DFT results

| formula | space group | case | theory | remark | result | lab value |
|---|---|---|---|---|---|---|
| ZrWS2 | Pmm2, #25 | - | r2SCAN meta-GGA | doubtful: it includes the strain energy of another functional's geometry | energy of formation -0.88 eV/atom | - |
| BaBrI | F-43m, #216 | lattice fixed to that of BaClI | DFT (PBEsol) | - | mean distance to the nearest neighbour 3.377 Å; mean distance from the Br site to its 4 nearest neighbours 3.377 Å | - |
| ZnSO4 (zinc sulfate) | F-43m, #216 | - | DFT (PBE) | - | energy of formation -1.33 eV/atom | ZnSO4 (orthorhombic, Pnma): formation enthalpy = -982.8 kJ/mol (298 K) |
| IrRhCu6 | P-6m2, #187 | - | r2SCAN meta-GGA | - | density of states within about 0.2 eV of the Fermi level 0.821 states/eV per atom | - |
| InPd6Au | P4/mmm, #123 | - | DFT (PBEsol) | - | energy of formation -0.26 eV/atom | - |
| SnMoSe4 | P-3m1, #164 | - | PBE+D3(BJ) | - | energy of formation -0.29 eV/atom | - |
| CuSiO3 (copper metasilicate) | Pmn2_1, #31 | at 1 GPa | PBE+D3(BJ) | - | change in volume -2.796 % | - |
| RuTa3O8 | Cmmm, #65 | - | PET-OMat-S (machine-learned potential) | - | shear modulus (Hill average) 91.62 GPa; Young's modulus (Hill average) 242.5 GPa; Poisson's ratio (Hill average) 0.324; longitudinal speed of sound in a polycrystal 6.227 km/s; transverse speed of sound in a polycrystal 3.179 km/s; elastic Debye temperature 466.0 K | - |
| Hf2NbCN2 | I4mm, #107 | - | MACE-MPA-0 (machine-learned potential) | - | lowest optical phonon at the zone centre (negative if imaginary) 100.8 cm⁻¹ | - |
| ZrO2 (zirconia) | Pca2_1, #29 | - | DFT (PBE) | - | volume 11.6 Å³/atom | volume = 11.28 Å³/atom (diffraction) |
| PdNi5Al6 | C2/m | +0.75% biaxial strain in the (010) plane | DFT (PBEsol) | - | density of states within about 0.4 eV of the Fermi level 0.409 states/eV per atom; energy relative to the unstrained cell 0.515 meV/atom; mean in-plane stress, positive in tension 1.168 GPa | - |
| B2 CoFe | Pm-3m, #221 | at 15 GPa | DFT (PBE) | - | net moment 2.23 μB/atom | CoFe (Pm-3m) at ambient pressure: saturation moment per atom = 2.42 μB (ordered alloy) |
| Cs2CuF6 | Fm-3m, #225 | - | vdW-DF-cx | - | net moment 0.11 μB/atom | - |
| TaI4 (tantalum tetraiodide) | P4/mcc, #124 | - | MACE-MPA-0 (machine-learned potential) | - | volume 45.5 Å³/atom | - |
| B2 cesium iodide | - | at 4.5 GPa | PET-OMat-S (machine-learned potential) | - | volume 39.8 Å³/atom | CsI (Pm-3m) at ambient pressure: volume = 47.62 Å³/atom (diffraction) |
| rock-salt VN | Fm-3m | - | r2SCAN meta-GGA | - | density of states within about 0.2 eV of the Fermi level 0.815 states/eV per atom; mean Fermi velocity 4.417 10⁵ m/s | - |
| Be12Mn | I4/mmm, #139 | - | DFT (PBE) | doubtful: it includes the strain energy of another functional's geometry | energy of formation -0.08 eV/atom | - |
| Ru4CoNiAl6 | Cmmm, #65 | +2% (001) biaxial strain, out-of-plane dimension fixed | DFT (PBEsol) | - | energy relative to the unstrained cell 14.21 meV/atom; mean in-plane stress, positive in tension 8.522 GPa | - |
| Cd2BeS3 | P3m1 | - | HSE06@PBE | - | computed smallest direct gap 2.557 eV | - |
| Y2ScAlO6 | P-6m2, #187 | at 6 GPa | DFT (PBEsol) | - | lattice constant a 3.473 Å; lattice constant c 11.60 Å; density 4.739 g/cm³; mean distance to the nearest neighbour 1.988 Å; shortest distance from Y to its first shell of neighbours 2.231 Å; longest distance from Y to its first shell of neighbours 2.245 Å | - |
| MoNbTi2O8 | C2/m, #12 | at 2 GPa | optB88-vdW | - | computed band gap 0.00 eV | - |
| CdZnGa4O8 | F-43m, #216 | - | DFT (PBEsol) | - | computed smallest direct gap 2.018 eV | - |
| TaVC2 | P4/mmm, #123 | - | DFT (PBEsol) | - | elastic Debye temperature 705.3 K | - |
| TlBr (thallium bromide) | Fm-3m, #225 | lattice fixed to that of TlI | PET-OMat-S (machine-learned potential) | - | shear modulus (Hill average) 4.11 GPa; Young's modulus (Hill average) 9.80 GPa; elastic constant C11 10.29 GPa; elastic constant C12 2.80 GPa; elastic constant C44 4.38 GPa; Poisson's ratio (Hill average) 0.192 | unstrained TlBr (CsCl type, Pm-3m): Poisson's ratio = 0.324 (single crystal, 293 K, Hill average of single-crystal constants, ultrasonic pulse); unstrained TlBr (Pm-3m): shear modulus = 8.8 GPa, Young's modulus = 23 GPa |
| ordered Ge0.375Si0.625 | Amm2, #38 | -2% (100) biaxial strain | GFN1-xTB (tight binding) | - | lowest optical phonon at the zone centre (negative if imaginary) 59.11 cm⁻¹ | - |
| CSi3 | P3m1, #156 | +2.4% [0001] uniaxial strain | GFN1-xTB (tight binding) | - | density of states within about 0.2 eV of the Fermi level 0.083 states/eV per atom; energy relative to the unstrained cell 7.163 meV/atom; uniaxial stress, positive in tension 5.750 GPa | - |
| ordered Zr0.25Ti0.75Si | Pmmm, #47 | - | DFT (PBEsol) | - | volume 15.0 Å³/atom | - |
| La2CoAlO6 | P4/mmm, #123 | - | DFT (PBEsol) | doubtful | largest spin moment on one atom 1.016 μB | - |
| ordered Sn0.5Si0.5O2 | P6_3, #173 | - | DFT (PBE) | - | computed smallest direct gap 2.727 eV | - |
| Pd3Ru | Pm-3m | - | r2SCAN meta-GGA | doubtful | density of states within about 0.2 eV of the Fermi level 1.473 states/eV per atom; mean Fermi velocity 3.212 10⁵ m/s | - |
| CdAg6Cl8 | Fm-3m, #225 | - | GFN1-xTB (tight binding) | - | lowest optical phonon at the zone centre (negative if imaginary) 21.42 cm⁻¹ | - |
| Zr2Sn2SSe7 | Cm, #8 | -1.5% (100) biaxial strain | DFT-LDA | doubtful | density of states within about 0.4 eV of the Fermi level 0.253 states/eV per atom | - |